We ran AFQMC on cohesion (with the RPA's size correction) on spinel cadmium aluminate (space group No. 227) and found that its atomisation energy per atom calculated with AFQMC is 5.518 eV/atom and its correlation fraction of the cohesive energy (E_coh^corr/E_coh) is 34 %.

When β1-NiZn (space group No. 123) is calculated with r²SCAN, the volume is 12 Å3/atom. Experimentally, it has a volume of 12.19 Å³/atom (diffraction).

We ran r²SCAN on the (131) surface of Sc3Ni3Al (space group Cmcm) (no spin) and found that its surface energy σ is 1.7 J/m2.

When a (310)-oriented surface of cubic Ca₃PBr₃ (space group No. 221) is calculated with r²SCAN+rVV10, the surface energy σ is 0.6 J/m2.

When half-Heusler YNiBi is calculated with HSE, the calculated minimum direct energy gap is 1.30 eV and the calculated band gap in the presence of spin-orbit coupling is 0.17 eV.

When monoclinic Ta₂Te₃ (space group No. 12) is calculated with optB86b-vdW, the heat of formation is -0.3 eV/atom.

We ran r²SCAN on triclinic LiC₅H₃O₄N₂·H₂O (space group No. 1) and found that its heat of formation is -0.8 eV/atom.

When T2-MgAl₂C₂ (space group No. 164) is calculated with r²SCAN+rVV10, the heat of formation is -0.2 eV/atom.

When monoclinic LiNd₂RuO₆ (space group No. 14) is calculated with r²SCAN+rVV10 (remark: 4f moments left out), the net magnetic moment μ is 0.0 μ_B/atom.

We ran r²SCAN on a (210)-oriented surface of orthorhombic Th₃GeSi (space group No. 65) and found that its surface energy σ is 1.4 J/m2.

When monoclinic ZrTi₅N₆ (space group No. 12) (compare: mixture) is calculated with RPBE against the same mixture relaxed again, the RPBE reaction energy for formation from the competing phases is 31 meV/atom.

We ran r²SCAN on rhombohedral Ca₃NbO₆ (space group No. 148) and found that its modulus of rigidity is 38.1 GPa and its modulus of elasticity in tension is 102 GPa.

When orthorhombic Ti₄CN₂ (space group No. 63) is calculated with PBEsol+DMFT at 600 K with a fixed double counting, paramagnetic, the DMFT gap in the paramagnetic phase is 0.0 eV, the mass enhancement m*/m from DFT+DMFT is 1.16, the Sommerfeld constant per formula unit calculated within DMFT is 5.7 mJ/(mol K²), the maximum root-mean-square z component of the instantaneous local moment in DMFT is 1.52 Bohr magnetons and the largest screened local moment along one axis from paramagnetic DMFT is 0.07 Bohr magnetons.

We ran r²SCAN on SrCd2As2 (space group P-3m1) and found that its modulus of rigidity is 32 GPa and its modulus of elasticity in tension is 79 GPa.

We ran r²SCAN on Mg2Rh5GeB2 (space group P4/mbm) and found that its heat of formation is -0.7 eV/atom.

When PbMg2Cl6 (space group P-31m) is calculated with diffusion Monte Carlo on cohesion (with LDA's fixed nodes), the E_coh (DMC) is 3.47 eV/atom.